[DFT-PBEsol] TiRb4Se4 in P-43m, No. 215, at the lattice parameters of Cs4TiSe4 (remark: without LO-TO splitting): highest phonon wavenumber at q = 0 (without LO–TO splitting) = 321 cm-1
[DFT-PBE] L10 AuAg in P4/mmm (remark: without LO-TO splitting): highest phonon wavenumber at q = 0 (without LO–TO splitting) = 146 cm-1
[DFT-PBEsol] CdPbTe2 in P3m1, No. 156 (remark: without LO-TO splitting): highest phonon wavenumber at q = 0 (without LO–TO splitting) = 143 cm-1
[DFT-PBEsol] VS2, nanosheet, in-plane uniaxial ε = +0.75%, ⊥ shortest lattice translation (remark: without LO-TO splitting): highest phonon wavenumber at q = 0 (without LO–TO splitting) = 451 cm-1
[DFT-PBEsol] TaS2, nanosheet, at the lattice parameters of TaSe2 (remark: without LO-TO splitting): highest phonon wavenumber at q = 0 (without LO–TO splitting) = 356 cm-1
[SevenNet-0 (machine-learned potential)] Zr5Hf2N7 in R-3m, No. 166 (remark: without LO-TO splitting): highest phonon wavenumber at q = 0 (without LO–TO splitting) = 498 cm-1
[DFT-PBEsol] ZrBaO3 in I4/mcm, No. 140, -1% uniaxial deformation along [001] (remark: without LO-TO splitting): highest phonon wavenumber at q = 0 (without LO–TO splitting) = 801 cm-1 [measured: unstrained ZrBaO3 (cubic perovskite, Pm-3m): highest zone-centre phonon 516 cm⁻¹ (single crystal, infrared reflectivity with Kramers-Kronig analysis)]
[DFT-PBE] rock-salt HfN (remark: without LO-TO splitting): highest phonon wavenumber at q = 0 (without LO–TO splitting) = 488 cm-1
[DFT-r2SCAN] HfZrN2 in P4/mmm, No. 123 (remark: without LO-TO splitting): highest phonon wavenumber at q = 0 (without LO–TO splitting) = 514 cm-1
[PET-OMat-S (machine-learned potential)] Hg4As2S in P4/mmm, No. 123 (remark: without LO-TO splitting): highest phonon wavenumber at q = 0 (without LO–TO splitting) = 206 cm-1
[PET-OMAD-S (machine-learned potential)] TiZr2HfSi8 in Amm2, No. 38 (remark: without LO-TO splitting): highest phonon wavenumber at q = 0 (without LO–TO splitting) = 453 cm-1
[SevenNet-0 (machine-learned potential)] Na3Cl2Br in P-6m2, No. 187 (remark: without LO-TO splitting): highest phonon wavenumber at q = 0 (without LO–TO splitting) = 209 cm-1
[MACE-MPA-0 (machine-learned potential)] BaSnNb2O6 in P4/mmm (remark: without LO-TO splitting): highest phonon wavenumber at q = 0 (without LO–TO splitting) = 457 cm-1
[SevenNet-0 (machine-learned potential)] TlI, nanosheet (remark: without LO-TO splitting): highest phonon wavenumber at q = 0 (without LO–TO splitting) = 76 cm-1
[DFT-PBE] cubic WO3 (remark: without LO-TO splitting): highest phonon wavenumber at q = 0 (without LO–TO splitting) = 557 cm-1
[GFN1-xTB (tight binding)] CaF2-type CoSi2, -1.5% (001) biaxial strain (remark: without LO-TO splitting): highest phonon wavenumber at q = 0 (without LO–TO splitting) = 349 cm-1
[GFN1-xTB (tight binding)] wurtzite GaN in P63mc, No. 186 (remark: without LO-TO splitting): highest phonon wavenumber at q = 0 (without LO–TO splitting) = 462 cm-1 [measured: highest zone-centre phonon 692 cm⁻¹ (300 K, inelastic x-ray scattering)]
[DFT-PBEsol] In5GaAs6 in P-4m2, at 1.5 GPa (remark: without LO-TO splitting): highest phonon wavenumber at q = 0 (without LO–TO splitting) = 246 cm-1
[RPBE] Zn9ScLu2 in P-3m1, No. 164 (remark: without LO-TO splitting): highest phonon wavenumber at q = 0 (without LO–TO splitting) = 235 cm-1
[MACE-MPA-0 (machine-learned potential)] ZrSiCSn in Pmn21, No. 31 (remark: without LO-TO splitting): highest phonon wavenumber at q = 0 (without LO–TO splitting) = 645 cm-1
[CHGNet 0.3.0+D3(BJ) (machine-learned potential)] InTe in P63/mmc, No. 194 (remark: doubtful: it relaxed to a cell whose proportions differ from the given one's by over 8%; without LO-TO splitting): highest phonon wavenumber at q = 0 (without LO–TO splitting) = 176 cm-1
[DFT-PBEsol] InHf3N4 in Pm-3m, No. 221 (remark: without LO-TO splitting): highest phonon wavenumber at q = 0 (without LO–TO splitting) = 474 cm-1
[PBE+D3(BJ)] ZrSe2 in P-3m1, No. 164 (remark: without LO-TO splitting): highest phonon wavenumber at q = 0 (without LO–TO splitting) = 250 cm-1
[DFT-PBEsol] SnS2, nanosheet, +3% in-plane biaxial strain (remark: without LO-TO splitting): highest phonon wavenumber at q = 0 (without LO–TO splitting) = 333 cm-1
[PET-OMat-S (machine-learned potential)] AlBNAs in R3m, No. 160, -2.25% biaxial (10-10) strain at constant perpendicular cell length (remark: without LO-TO splitting): highest phonon wavenumber at q = 0 (without LO–TO splitting) = 862 cm-1
[PET-OMAD-S (machine-learned potential)] NiAs-type PtSn in P63/mmc (remark: without LO-TO splitting): highest phonon wavenumber at q = 0 (without LO–TO splitting) = 187 cm-1
[MACE-MPA-0 (machine-learned potential)] Pd4GeSi3 in Pm (remark: without LO-TO splitting): highest phonon wavenumber at q = 0 (without LO–TO splitting) = 313 cm-1
[rVV10] SnGeSe2 in Pmn21, on the lattice of SnGeS2 (remark: without LO-TO splitting): highest phonon wavenumber at q = 0 (without LO–TO splitting) = 206 cm-1
[DFT-PBEsol] cubic TaAgO3, -3% (001) biaxial strain (remark: without LO-TO splitting): highest phonon wavenumber at q = 0 (without LO–TO splitting) = 696 cm-1
[CHGNet 0.3.0+D3(BJ) (machine-learned potential)] MnKCsF4 in I4mm, No. 107 (remark: without LO-TO splitting): highest phonon wavenumber at q = 0 (without LO–TO splitting) = 342 cm-1
[PET-OMat-S (machine-learned potential)] VPt7Si5Ge3 in Pm (remark: without LO-TO splitting): highest phonon wavenumber at q = 0 (without LO–TO splitting) = 386 cm-1
[DFT-PBEsol] GeAsSe, nanosheet, +2% in-plane biaxial strain (remark: without LO-TO splitting): highest phonon wavenumber at q = 0 (without LO–TO splitting) = 317 cm-1